Experimentally, unstrained HgIn (R-3m) has a volume of 24.25 Å³/atom (diffraction). We ran PET-OMAD-S (machine-learned potential) on HgIn [#166] (ε_biax = +2.4% in the (0001) plane) and found that its V/N is 25 A^3/atom.
When CsRbZrCl6 [F-43m] (+1.6% uniaxial strain along [110]) is calculated with PET-OMAD-S (machine-learned potential), the V/N is 30 A^3/atom.
When ScInO3 [#194] is calculated with GGA-PBEsol, the V/N is 13 A^3/atom.
When ScAl2N3 [#156] (ε_biax = +1% in the (0001) plane) is calculated with PET-OMat-S (machine-learned potential), the V/N is 12 A^3/atom.
We ran r2SCAN meta-GGA on RbAg4In6 [#187] (P = 8 GPa) and found that its V/N is 22 A^3/atom.
We ran GGA-PBEsol on Sn3S2Se [#12] (atomic ordering with Immm symmetry) and found that its V/N is 24 A^3/atom.
Measurements on ZnTe (F-43m) find a volume of 28.22 Å³/atom (diffraction). We ran GGA-PBEsol on zinc telluride (ZnTe) and found that its V/N is 28 A^3/atom.
When Ba2NiMoSe6 [#225] (P = 3 GPa) is calculated with SevenNet-0 (machine-learned potential), the V/N is 25 A^3/atom.
When IrPtNi2Si4 [#6] is calculated with MACE-MPA-0 (machine-learned potential), the V/N is 14 A^3/atom.
We ran GGA-PBEsol on W2Mo5 [#12] (P = 2.5 GPa) and found that its V/N is 15 A^3/atom.
We ran PET-OMAD-S (machine-learned potential) on Sn2GeSe3 [#164] (ε_biax = -3% in the (10-10) plane) and found that its V/N is 24 A^3/atom.
Experiment gives BaO2 (I4/mmm) a volume of 16.52 Å³/atom (diffraction). When tetragonal barium dioxide is calculated with optB88-vdW, the V/N is 17 A^3/atom.